Computed values

[HSE06@PBE] tetragonal BaLaAlO4 (space group No. 107), same cell size and shape as SrLaAlO4: calculated band gap = 4.3 eV
[r2SCAN meta-GGA] monoclinic MgZnO2 (space group No. 8): calculated band gap = 2.5 eV; vs expt.: Mg0.5Zn0.5O (alloy): band gap 4.5 eV (film, metastable solid solution)
[DFT (PBE)] monoclinic AgAsO3 (space group No. 15), under +3.6% shear between [100] and [010]: mean distance to the nearest neighbour = 1.808 Å, shortest distance from O to its first shell of neighbours = 1.666 Å, longest distance from O to its first shell of neighbours = 1.810 Å
[DFT (PBE)] tetragonal germanium diselenide (space group No. 122): calculated smallest direct gap = 1.680 eV; vs expt.: GeSe2 (P21/c): band gap 2.5 eV (crystalline)
[HSE06 hybrid DFT] BaTiO3 (space group Amm2), +1.5% uniaxial strain along [100]: calculated smallest direct gap = 4.080 eV; vs expt.: unstrained BaTiO3 (tetragonal, P4mm): smallest direct gap 3.13 eV (single crystal, 298 K, from k^2 extrapolation, optical absorption edge)
[WC] calcite-type vanadium borate, spin polarization neglected: density of states within about 0.2 eV of the Fermi level = 1.397 states/eV per atom
[DFT-LDA] bismuth telluride, freestanding sheet: mean in-plane Young's modulus of the sheet = 55.22 N/m
[PBE+U] trigonal CdNi3Zn4O8 (space group No. 156): largest spin moment on one atom = 1.790 μB
[r²SCAN+rVV10] rhombohedral Zr4WC5 (space group No. 166): density of states within about 0.2 eV of the Fermi level = 0.207 states/eV per atom
[DFT-LDA] Sc3InN4 (space group R-3m): formation energy = -1.7 eV/atom
[r2SCAN meta-GGA] Cu4GaAl7 (space group R3m) (remark: doubtful: it includes the strain energy of another functional's geometry): formation energy = -0.2 eV/atom
[DFT (PBEsol)] zinc-blende ZnS (space group F-43m), +1.6% uniaxial strain along [001]: volume = 19 Å³/atom; vs expt.: unstrained ZnS (F-43m): volume 19.84 Å³/atom (diffraction)
[PBE+D3(BJ)] alpha-cesium lead chloride, 2 GPa: hole mass (harmonic mean over directions) = 0.155 m_e
[HSE06@PBE] tetragonal HfZrSi2O8 (space group No. 119): calculated smallest direct gap = 7.229 eV
[rev-vdW-DF2] tetragonal SrSn2O3 (space group No. 129): density of states within about 0.4 eV of the Fermi level = 0.260 states/eV per atom
[GFN1-xTB (tight binding)] α-Ga4GeO8, under +6.75% shear between [010] and [001]: energy relative to the unstrained cell = 8.246 meV/atom, shear stress = 3.331 GPa